{"formula": "CrW₃NbN₅", "sg": "P3m1", "case": "-1.5% biaxial strain in the (0001) plane", "xc": "DFT (PBE)", "remark": "doubtful", "largest spin moment on one atom [μB]": 0.572}
{"formula": "Au₃Pd₂Ir", "sg": "C2/m", "case": "-0.8% biaxial strain in the (100) plane", "xc": "DFT (PBEsol)", "lattice constant a [Å]": 9.402, "lattice constant b [Å]": 2.772, "lattice constant c [Å]": 7.960, "density [g/cm³]": 17.56, "mean distance to the nearest neighbour [Å]": 2.772, "shortest distance from Au to its first shell of neighbours [Å]": 2.772}
{"formula": "TiZrPb₂O₆", "sg": "Pmm2", "xc": "PBEsol0", "computed band gap [eV]": 4.36}
{"formula": "TiZr₃O₈", "sg": "Amm2", "case": "-0.5% uniaxial strain along [100]", "xc": "optB88-vdW", "remark": "doubtful", "hole mass (harmonic mean over directions) [m_e]": 1.816}
{"formula": "CrNb₂Hf₂N₅", "sg": "I4/mmm", "case": "+2.4% biaxial strain in the (001) plane, other dimensions held", "xc": "DFT-LDA", "net moment [μB per atom]": 0.20}
{"formula": "ZnCdGa4O8", "sg": "F-43m", "case": "-1.5% biaxial strain in the (001) plane", "xc": "DFT (PBEsol)", "volume [Å³ per atom]": 10.9}
{"formula": "marcasite FeS2", "sg": "Pnnm", "case": "-1% biaxial strain in the (001) plane", "xc": "DFT (PBE)", "volume [Å³ per atom]": 13.3, "measured": "unstrained FeS2 (Pnnm): volume = 13.61 Å³/atom (diffraction)"}
{"formula": "PbSe", "case": "sheet, +1% uniaxial strain in its plane, at right angles to a shortest lattice vector", "xc": "DFT-LDA", "computed smallest direct gap [eV]": 1.115}
{"formula": "cubic SnCsBr₃", "sg": "Pm-3m", "case": "+2% uniaxial strain along [110]", "xc": "PET-OMat-S (machine-learned potential)", "volume [Å³ per atom]": 41.4}
{"formula": "AlGa3AsP3", "sg": "R3m", "xc": "DFT (r2SCAN)", "hole mass (harmonic mean over directions) [m_e]": 0.237}
{"formula": "Rb2MgF4", "sg": "I4/mmm", "case": "on the lattice of K2MgF4", "xc": "DFT (PBEsol)", "shear modulus (Hill average) [GPa]": 21.86, "Young's modulus (Hill average) [GPa]": 59.74, "elastic constant C11 [GPa]": 122.3, "elastic constant C12 [GPa]": 46.95, "elastic constant C13 [GPa]": 46.23}
{"formula": "MgCdGe2O6", "sg": "R3", "case": "on the lattice of MgCdSn2O6", "xc": "DFT (PBE)", "mean distance to the nearest neighbour [Å]": 2.055, "mean distance from the Ge site to its 6 nearest neighbours [Å]": 2.023}
{"formula": "NiZnRb₂Cl₆", "sg": "P-3m1", "xc": "DFT (r2SCAN)", "net moment [μB per atom]": 0.20}
{"formula": "InCd₂YO₅", "sg": "P6₃/mmc", "xc": "DFT (r2SCAN)", "volume [Å³ per atom]": 15.3}
{"formula": "AlLiS₂", "sg": "P3m1", "xc": "DFT (PBEsol)", "elastic constant C33 [GPa]": 58.68, "elastic constant C44 [GPa]": 11.59, "Poisson's ratio (Hill average)": 0.324, "longitudinal speed of sound in a polycrystal [km/s]": 5.678, "transverse speed of sound in a polycrystal [km/s]": 2.899, "elastic Debye temperature [K]": 358.0}
{"formula": "As", "sg": "R-3m", "xc": "DFT (PBEsol)", "volume [Å³ per atom]": 19.5, "measured": "As (Cmce): volume = 22.43 Å³/atom (diffraction)"}
{"formula": "TeO₂", "sg": "Pmc2₁", "xc": "PBE+D3", "computed band gap [eV]": 3.14, "measured": "TeO2 (P43212): band gap = 3.69 eV (powder, 295 K, diffuse reflectance)"}
{"formula": "CoNi2TiAl4", "sg": "Pmmm", "xc": "DFT (PBE)", "volume [Å³ per atom]": 13.1}
{"formula": "Fe₂LaSi₂", "sg": "I4/mmm", "xc": "DFT (r2SCAN)", "density of states within about 0.2 eV of the Fermi level [states/eV per atom]": 0.634}
{"formula": "Ag", "sg": "Fm-3m", "xc": "DFT (PBE)", "bulk modulus [GPa]": 89, "measured": "bulk modulus = 104 GPa (single crystal, 300 K, ultrasonic pulse-echo)"}
{"formula": "inverse perovskite AlSc₃N", "xc": "DFT (PBE)", "remark": "doubtful: it includes the strain energy of another functional's geometry", "energy of formation [eV per atom]": -1.07}
{"formula": "sudburyite (PdSb)", "sg": "P63/mmc", "xc": "DFT (PBE)", "volume [Å³ per atom]": 21.1, "measured": "volume = 20.10 Å³/atom (diffraction)"}
{"formula": "SrTi2HfO6", "sg": "P4/mmm", "xc": "DFT (r2SCAN)", "energy of formation [eV per atom]": -2.96}
{"formula": "cubic perovskite HgCsF₃", "xc": "DFT (PBE)", "lattice constant a [Å]": 4.673, "density [g/cm³]": 6.355, "mean distance to the nearest neighbour [Å]": 2.530, "shortest distance from Cs to its first shell of neighbours [Å]": 3.304, "longest distance from Cs to its first shell of neighbours [Å]": 3.304, "measured": "a = 4.57 Å"}
{"formula": "Al₄P₃As", "sg": "P-4m2", "case": "+1.5% biaxial strain in the (001) plane", "xc": "AM05", "computed smallest direct gap [eV]": 1.364}
{"formula": "Ge4Si", "sg": "I-4m2", "xc": "DFT (PBE)", "lattice constant a [Å]": 4.026, "lattice constant c [Å]": 28.44, "density [g/cm³]": 4.591, "mean distance to the nearest neighbour [Å]": 2.459}
{"formula": "PbLi₂GeS₄", "sg": "I-4", "case": "-1% biaxial strain in the (001) plane", "xc": "DFT (PBEsol)", "hole mass (harmonic mean over directions) [m_e]": 0.975, "energy relative to the unstrained cell [meV/atom]": 0.485, "mean in-plane stress, positive in tension [GPa]": -0.296}
{"formula": "AlBN2", "sg": "P3m1", "case": "at 4 GPa", "xc": "PET-OMat-S (machine-learned potential)", "volume [Å³ per atom]": 8.2}
{"formula": "beta-quartz GeO₂", "xc": "rigid-ion Morse (force field)", "volume [Å³ per atom]": 17.1, "measured": "GeO2 (P42/mnm): volume = 9.21 Å³/atom (diffraction)"}
{"formula": "Al₂GaB₂N₅", "sg": "R3m", "case": "on the lattice of InAl2B2N5", "xc": "DFT (r2SCAN)", "computed band gap [eV]": 3.19}
{"formula": "HfPbH₆", "sg": "C2/m", "xc": "PET-OMAD-S (machine-learned potential)", "volume [Å³ per atom]": 8.6}
{"formula": "ZrCoCe₂O₆", "sg": "Fm-3m", "xc": "DFT (r2SCAN)", "remark": "doubtful: it includes the strain energy of another functional's geometry", "energy of formation [eV per atom]": -2.92}